HgCdBr4, 2D form
functional: HSE
ionization energy: 7.90 eV

InScN2 (Pna2_1, No. 33)
functional: GGA-PBEsol
remark: doubtful
harmonic mean of the directional hole effective masses: 2.646 m_e

VRu2Hf2N5 (I4/mmm, No. 139)
functional: LAK
magnetic moment: 0.12 μB/atom

eulytine (bismuth orthosilicate), ε_[001] = +1.6%, uniaxial
functional: PET-MAD-S 1.6 (machine-learned potential)
mean atomic volume: 14.6 Å^3/atom
measured: unstrained Bi4Si3O12 (I-43d): volume 14.28 Å³/atom (diffraction)